Task: estimate the optB88-vdW result for B2 ruthenium aluminide (space group Pm-3m).
Answer: volume 13.7 Å³/atom
Experimentally, it has a volume of 13.39 Å³/atom (diffraction).

Q: What does PET-OMAD-S (machine-learned potential) give for trigonal Al₂TeO₆ (space group P-31m) (biaxial ε_∥ = +3%, (11-20) plane)?
A: The volume is 10.0 Å³/atom.

Task: estimate the PET-OMat-S+D3(BJ) (machine-learned potential) result for monoclinic C₆H₁₄O₅ (space group C2) (under an applied pressure of 3 GPa).
Answer: volume 6.7 Å³/atom
In experiments on C6H14O5 (C2) at ambient pressure, the volume is 7.92 Å³/atom (296 K, diffraction).

Q: What does r2SCAN+rVV10 give for tetragonal Pb₂CuO₂Cl₂ (space group I4/mmm)?
A: The volume is 17.9 Å³/atom.

Task: estimate the HSE06 result for rhombohedral CaNi₃SiGe₃O₁₂ (space group R-3).
Answer: volume 9.2 Å³/atom

Q: What does EAM (force field) give for tetragonal Fe₃Pt₂Pd₅ (space group P4/mmm)?
A: The volume is 13.8 Å³/atom.

Q: What does r2SCAN give for TaWN2 (space group Imm2)?
A: The volume is 10.5 Å³/atom.

Task: estimate the PBEsol result for SnPtS4 (space group Imma).
Answer: volume 21.9 Å³/atom

Q: What does r2SCAN+rVV10 give for tetragonal FeI₄ (space group I-42m)?
A: The volume is 37.6 Å³/atom.

Q: What does PBEsol give for trigonal MgMn₃SSe₃ (space group P3m1)?
A: The volume is 24.2 Å³/atom.

Q: What does PBEsol give for Sr2Zn4GeSi3 (space group P-4m2) (+1% biaxial strain in the (001) plane)?
A: The volume is 19.2 Å³/atom.

Task: estimate the r2SCAN result for NaGaCl3Br (space group Cm) (Cm order with 44% unlike pairs).
Answer: volume 29.9 Å³/atom

Task: estimate the PET-OMat-S (machine-learned potential) result for monoclinic Ag₂AuGa₄ (space group C2/m).
Answer: volume 19.0 Å³/atom

Q: What does PBEsol give for orthorhombic HgZnSeTe (space group Pmm2)?
A: The volume is 28.2 Å³/atom.

Task: estimate the r2SCAN result for rhombohedral Hf₂Zr₂NbN₅ (space group R-3m).
Answer: volume 11.6 Å³/atom

Task: estimate the HSE06 result for trigonal RaSb₂O₆ (space group P-31m) (biaxial ε_∥ = +3%, (0001) plane).
Answer: volume 16.9 Å³/atom

Task: estimate the WC result for orthorhombic NaTi₂O₄ (space group Pnma).
Answer: volume 10.4 Å³/atom
Measurements on it find a volume of 10.51 Å³/atom (diffraction).

Task: estimate the r2SCAN result for rhombohedral Mg₂IrCuO₆ (space group R3).
Answer: volume 10.2 Å³/atom

Q: What does MEAM (force field) give for tetragonal CoNi₅ (space group P4/mmm) (biaxial ε_∥ = +1%, (001) plane)?
A: The volume is 11.0 Å³/atom.

Task: estimate the PET-OMat-S (machine-learned potential) result for TaMo2B2 (space group P4/mbm).
Answer: volume 11.9 Å³/atom

Q: What does PBEsol give for Cs2Ca2PAs (space group P4mm)?
A: The volume is 34.7 Å³/atom.

Q: What does r2SCAN give for scheelite-type barium tungstate (space group I4₁/a) (uniaxially strained by -2.4% along [001])?
A: The volume is 16.7 Å³/atom.

Q: What does optPBE-vdW give for tetragonal Hg₄Cu₃ (space group I4/mmm)?
A: The volume is 18.9 Å³/atom.

Task: estimate the MACE-MPA-0 (machine-learned potential) result for hexagonal MoRuAl (space group P-6m2).
Answer: volume 14.7 Å³/atom